According to PBEsol, NbWGe2Si2 (Cm) (+2% biaxial strain in the (001) plane) has an atomic volume of 15.1 Å^3/atom. According to PBE, RuCoPd2Si8 (P4mm) has a D(E) averaged from about 0.4 eV below to about 0.4 eV above E$_F$ of 0.310 states/eV per atom. At the PBEsol level, Al1 B1 N1 P1 (Pmm2) shows a D(E) averaged from about 0.2 eV below to about 0.2 eV above E$_F$ of 0.168 states/eV per atom and a mean Fermi velocity ⟨v$_F$⟩ of 8.371 10⁵ m/s. At the PBE level, Ruddlesden-Popper La$_2$CoO$_4$ (I4/mmm) (ferromagnetic (001) planes stacked antiferromagnetically) shows a ρ$_{calc}$ of 7.097 g cm⁻³ and an average nearest-neighbour interatomic distance of 2.149 Å. At the PET-MAD-S 1.6 (machine-learned potential) level, NiSi2 (Fm-3m) (at 1.5 GPa) shows a lowest q = 0 optical phonon frequency ν$_{opt}$ (minus sign if imaginary) of 330.0 cm⁻¹. According to PET-OMat-S (machine-learned potential), Ba2 Fe1 Mn1 O6 (P4/mmm) (remark: without LO-TO splitting) has a highest phonon wavenumber at q = 0 (without LO–TO splitting) of 425 cm⁻¹. At the LDA level, jacutingaite (Pt$_2$HgSe$_3$) shows a calculated energy band gap of 0.00 eV. According to PBEsol, Br1 F2 N1 Sc2 (P$\bar{6}$m2) has a m$_h$* (harmonic average over directions) of 1.147 m₀. At the PET-OMAD-S (machine-learned potential) level, C3 Mo3 Sn2 Zr2 (P3m1) (at p = 3 GPa) shows an atomic volume of 17.3 Å^3/atom. At the PBEsol level, L10 FePt (P4/mmm) shows a D(E) averaged from about 0.2 eV below to about 0.2 eV above E$_F$ of 0.642 states/eV per atom, a mean Fermi velocity ⟨v$_F$⟩ of 5.172 10⁵ m/s, a spin polarization around the Fermi energy of -35.55 %, a highest spin moment of any atom of 2.841 μ_B and an energy relative to the CsCl-type phase of -196.2 meV per atom. Measurements on it find an ordered moment of 2.8 μB (for Fe, by neutron diffraction, on a bulk sample). According to r2SCAN+rVV10, Ag2 Au1 In1 Pd1 (R3m) (remark: doubtful: it includes the strain energy of another functional's geometry) has a heat of formation of -0.09 eV/atom. At the PBE+D3(BJ) level, ScBi2SbSe6 (R3m) shows a heat of formation of -0.67 eV/atom. At the r2SCAN level, anatase titanium(IV) oxide (I4$_1$/amd) (+1% isotropic strain within the (001) plane) shows a lowest q = 0 optical phonon frequency ν$_{opt}$ (minus sign if imaginary) of 116.4 cm⁻¹. According to LDA, gallium monosulfide (R$\bar{3}$m) has a heat of formation of -0.72 eV/atom. In the lab, GaS (P63/mmc) shows a formation enthalpy of -50 kcal/mol (298 K). According to TPSS, rock-salt YbSe (Fm-3m) (+2% biaxial strain in the (001) plane) has an atomic volume of 26.5 Å^3/atom. Measurements on unstrained YbSe (Fm-3m) find a volume of 26.09 Å³/atom (diffraction). At the PBE level, Bi1 Li2 Nb1 Se6 (R$\bar{3}$) (remark: doubtful: it relaxed to a cell whose proportions differ from the given one's by over 8%) shows an atomic volume of 24.6 Å^3/atom.